DFT results

Task: estimate the HSE06 result for GeCl2 in Pnma.
Answer: calculated minimum direct band gap 2.91 eV

Q: What does r2SCAN+rVV10 give for Sn₂PO₅H in #1?
A: The heat of formation is -1.77 eV atom⁻¹.

Task: estimate the HSE06 result for VOBr2 in Immm.
Answer: calculated minimum direct band gap 1.46 eV

Task: estimate the r2SCAN, of the electrons alone, at long wavelengths result for K2O2 in P-62m.
Answer: n 1.568 and birefringence Δn 0.079

Q: What does r²SCAN give for Cu₅Li₁₈Cl₁₅ in #38?
A: The plasma energy (minimum over polarisation directions) is 0.00 eV, the α_sol (flat surface) is 68 % and the principal plasma energy ratio ħω_p,mid/ħω_p,max is 0.99.

Q: What does r2SCAN+rVV10 give for Bi₄Br₃ in #162?
A: The V/N is 37.4 Å^3/atom.

Experiment gives ZrSi (Pnma) a formation enthalpy of -0.802 eV/atom (FeB type, 298 K).
Q: What does r²SCAN give for α-ZrSi in Pnma?
A: The heat of formation is -0.98 eV atom⁻¹.

Task: estimate the r2SCAN+rVV10 result for TlC₂O₂ in #12 (remark: without LO-TO splitting).
Answer: highest-frequency Γ mode without LO–TO splitting 1798 cm-1

Q: What does AMSET (r2SCAN's bands fitted to HSE06's, with spin-orbit coupling) give for MgLi₂H₄ in #227 (temperature: 600, bands: hse06, carriers: holes, doping: 21)?
A: The ratio of POP to total scattering rate for holes in the pristine crystal at T = 600 K is 56 %, the 1/τ_POP (holes, pure crystal, 600 K) is 103.4 per ps and the AMSET thermopower at 600 K for hole doping of 10²¹ cm⁻³ is 203 uV/K.

Task: estimate the r2SCAN+D4 result for BSeBr in #4.
Answer: magnetization M 0.00 μ_B/atom

When NdOF (R-3m) is measured, the formation enthalpy is -1202 kJ/mol (powder, 298 K, oxide melt drop solution calorimetry).
Q: What does r2SCAN+rVV10 give for rhombohedral NdOF in R-3m?
A: The heat of formation is -4.16 eV atom⁻¹.

Task: estimate the r²SCAN result for Hg₃Ca₅ in #140.
Answer: rms Fermi velocity 3.50 10⁵ m/s and intermediate-to-minimum plasma frequency ratio 1.0

Q: What does GGA-PBEsol give for cubic antiperovskite Ni₃MgC?
A: The heat of formation is -0.17 eV atom⁻¹.

Task: estimate the r2SCAN+rVV10 result for ZrHSe in #187.
Answer: optical transmission window width above the lowest-energy plasmon 0.00 eV, hyperbolic bandwidth 0.00 eV, CIELAB chroma C*ab 15, lightness index L* 69, CIE a* 7 and b* 13

Task: estimate the the Bethe-Salpeter equation (on r2SCAN's bands) result for cesium zirconate in #63.
Answer: total oscillator strength of the first bright excitonic transition 0.27 per nm³, energy of the lowest singlet exciton relative to the lowest triplet 172.9 meV, BSE binding energy of the lowest singlet exciton 0.967 eV and E(first bright exciton) − E(S1) 0.000 meV

Q: What does r²SCAN give for Na2CuP in Cmcm?
A: The low-frequency dielectric constant is 14.3.